Simulation summary

AlBNP (P3m1, trigonal)
functional: PBEsol
hole conductivity effective mass (directional harmonic mean): 0.392 m_e
Hill-averaged shear modulus G_H: 114.7 GPa
Young's modulus (Voigt–Reuss–Hill average): 281.4 GPa
second-order elastic constant C11: 369.5 GPa
second-order elastic constant C12: 85.34 GPa

cuprite Cu2O, +1% biaxial strain in the (001) plane
functional: PBE+D3
hole conductivity effective mass (directional harmonic mean): 0.361 m_e
experiment: unstrained Cu2O (cuprite, Pn-3m): hole mass 0.58 m_e

BeZnS2 (P3m1)
functional: WC
hole conductivity effective mass (directional harmonic mean): 0.544 m_e

Li3Sb (Fm-3m)
functional: PBEsol
hole conductivity effective mass (directional harmonic mean): 0.278 m_e

HfSiC2 (R3m)
functional: PBEsol
remark: doubtful
hole conductivity effective mass (directional harmonic mean): 1.253 m_e

CaS (Fm-3m, cubic), on the lattice of SrS
functional: PBE
hole conductivity effective mass (directional harmonic mean): 0.551 m_e

Li2O (Fm-3m, cubic)
functional: PBEsol
hole conductivity effective mass (directional harmonic mean): 1.336 m_e

GaBNP (P3m1, trigonal)
functional: TPSS
hole conductivity effective mass (directional harmonic mean): 0.391 m_e